DFT results

According to r2SCAN meta-GGA, Li interstitial migration in orthorhombic Si₂N₂O (space group No. 36) (q = +1) has a migration barrier (along [0 0 1]) of 0.15 eV and a upper bound on the migration barrier (within the (1 0 0) plane) of 2.26 eV.
At the r2SCAN+rVV10 level, a random alloy of Bi2S2.25Se0.75 (space group Pnma) shows a volume of 26 Å³ per atom.
At the r2SCAN meta-GGA level, a random alloy of SrGd0.25Y1.75O4 (space group Pnma) shows a mean nearest neighbour distances (Gd–O) of 2.32 Å and a mean nearest neighbour distances (Y–O) of 2.29 Å.
According to r2SCAN meta-GGA, the (0001) surface of Pt2Si (space group P-62m) (ending in Pt3Si2 over Pt3Si) has a work function of 5.0 eV. In the lab, Pt2Si (I4/mmm) shows a work function of 5.17 eV (photoemission in ultrahigh vacuum).